Simulation summary

Calculations on a sheet of VTe2 (on the lattice of CrTe2) with GGA-PBE yield a largest single-site spin moment (m_max) of 1.565 Bohr magnetons.

Calculations on Al1 As3 B1 Ga1 [P3m1] (+1.6% biaxial strain in the (0001) plane) with SevenNet-0 (machine-learned potential) yield a total energy per atom referenced to zero strain of 4.047 meV atom⁻¹ and a mean in-plane stress (negative in compression) of 1.987 GPa.

With MACE-MPA-0 (machine-learned potential), we obtain for ordered Hf0.75Ti0.25O2 [Cmmm] a cell volume per atom of 10.5 Å³/atom.

With GGA-PBEsol, we obtain for a freestanding sheet of Fe2 Ge1 I2 Pb1 an E_vac − EF of 4.24 eV.

Calculations on Ge1 O8 Si1 Sn2 [Cmm2] (+2% biaxial strain in the (001) plane, other dimensions held) with GGA-PBE yield an effective mass of electrons of 0.20 m₀.

With HSE06@PBE, we obtain for 3R-MoSSe [R3m] (-3% biaxial strain in the (0001) plane) a computed band gap of 1.22 eV. Measurements on MoSSe (P3m1) find an optical gap of 1.78 eV (film, 1 layer, 0 K, photoluminescence of the neutral exciton).

With GGA-PBE, we obtain for AgPd6AuSn4 [P-3m1] (at 1.5 GPa) a relative volume change of -1.207 %.

Calculations on spinel mercury chromium sulfide (+1.5% uniaxial strain along [001], other dimensions held) with GGA-PBEsol yield a ⟨dNN⟩ of 2.409 Å, a min. Hg–1NN distance of 2.513 Å and a largest Hg–ligand distance in the first coordination shell of 2.513 Å.